Computed values

compound; functional; volume [Å³/atom]; experiment
SrMg2 Laves phase; r2SCAN; 31.4; volume 31.40 Å³/atom (diffraction)